Simulation summary

## rock-salt ScS (Fm-3m)
DFT-PBEsol results
heat of formation: -2.01 eV/atom
experiment: formation enthalpy -413 kJ/mol (powder, 298 K, mass-loss Knudsen effusion)